First-principles data

α-caesium tin iodide by DFT-r2SCAN -> mean atomic volume 48.1 Å3/atom; vs measured: CsSnI3 (Pnma): volume = 43.59 Å³/atom (300 K, diffraction)
F6FeSc in R-3 by r2SCAN+U -> mean atomic volume 14.0 Å3/atom
Bi2Po3 in R-3m by rev-vdW-DF2 -> mean atomic volume 37.1 Å3/atom
AcSeBr in P21/c by r2SCAN+rVV10 -> mean atomic volume 35.3 Å3/atom
As2Rh2Y3 in R-3m by DFT-PBE -> mean atomic volume 23.1 Å3/atom
Fe2P2Rb in I4/mmm by r2SCAN+rVV10 -> mean atomic volume 20.2 Å3/atom
BaLaNiO6Ru in R3 by DFT-r2SCAN -> mean atomic volume 12.5 Å3/atom
1T-SSeTi in P3m1 by r2SCAN+rVV10 -> mean atomic volume 20.7 Å3/atom
CO in P213 by r2SCAN+rVV10 -> mean atomic volume 20.1 Å3/atom
CaCdSn in P-62m by r2SCAN+rVV10 -> mean atomic volume 26.0 Å3/atom
lanthanum lutetium oxide in R-3c by DFT-PBE -> mean atomic volume 15.1 Å3/atom
AgLi2Lu in Fm-3m by DFT-r2SCAN -> mean atomic volume 18.5 Å3/atom
FeZr3 in C2/m by DFT-r2SCAN -> mean atomic volume 20.2 Å3/atom; vs measured: FeZr3 (Cmcm): volume = 20.09 Å³/atom (diffraction)
F4O3V2 in P-1 by r2SCAN+U -> mean atomic volume 12.5 Å3/atom
calcium chromite in Fd-3m by DFT-r2SCAN -> mean atomic volume 11.7 Å3/atom; vs measured: CaCr2O4 (Pmmn): volume = 11.79 Å³/atom (diffraction)
B4MnV in P-6m2 by DFT-r2SCAN -> mean atomic volume 8.2 Å3/atom